Compound, Symmetry, Case, Method, Remark, Formation energy per atom [eV/atom], measured
EuVO4, I41/amd, -, DFT (r2SCAN), doubtful: it includes the strain energy of another functional's geometry, -3.00, -
Au3Ag3Sb2, P-6m2, -, DFT-LDA, doubtful: it includes the strain energy of another functional's geometry, 0.03, -
TiNbAlC, "P-6m2, hexagonal", -, DFT (PBEsol), -, -0.71, -
Li2HgSiTe4, "I-42m, tetragonal", -, PBE+D3, -, -0.45, -
Cs2FeS2O8, R-3m, -, PBE+U, -, -1.97, -
BiSb3Se3Te3, R3m, -, PBE+D3(BJ), -, -0.22, -
RuAl2, "I4/mmm, tetragonal", -, r2SCAN+rVV10, -, -0.75, -
LiAg2, P-3m1, -, DFT (PBE), -, -0.13, -
SnMoS2Se2, P2/m, -, rev-vdW-DF2, -, -0.43, -
YScAlN3, Imm2, -, DFT (PBE), -, -1.48, -
Ge11Sn, "Cm, monoclinic", -, DFT (PBEsol), -, 0.02, -
InAlS3, P63/mmc, -, DFT-LDA, -, -0.90, -
Pb3GeSn2, "Imm2, orthorhombic", -, DFT-LDA, doubtful: it includes the strain energy of another functional's geometry, 0.22, -
CdCoO2, "Pmc21, orthorhombic", spins ferromagnetic, DFT (PBE), doubtful: it includes the strain energy of another functional's geometry, -0.80, -
Hf3ZrSe8, Pmm2, -, SevenNet-0 (machine-learned potential), -, -1.15, -
TaMoS2Se2, P3m1, -, PBE+D3(BJ), -, -0.91, -
CdCuSSe, "R3m, rhombohedral", -, DFT (r2SCAN), doubtful: it includes the strain energy of another functional's geometry, -0.33, -
Li2VBiO6, "R3, rhombohedral", -, AM05, -, -1.72, -
SnSiO4, Ima2, -, DFT (r2SCAN), -, -2.16, -
Cu3Au-type Pt3Zn, -, -, RPBE, -, -0.32, -
MoTaSe2Te2, "P3m1, trigonal", -, DFT (PBEsol), doubtful: it includes the strain energy of another functional's geometry, -0.52, -
MnRhGe, "P-62m, hexagonal", -, DFT (PBEsol), -, -0.35, -
Ge2Bi2Te5, "R3m, rhombohedral", -, DFT-LDA, -, -0.12, "Ge2Bi2Te5 (P-3m1): formation enthalpy = -210 kJ/mol (powder, 298 K, EMF of concentration cells)"
Sn3SiO8, "P2, monoclinic", -, DFT (PBE), doubtful: it includes the strain energy of another functional's geometry, -1.78, -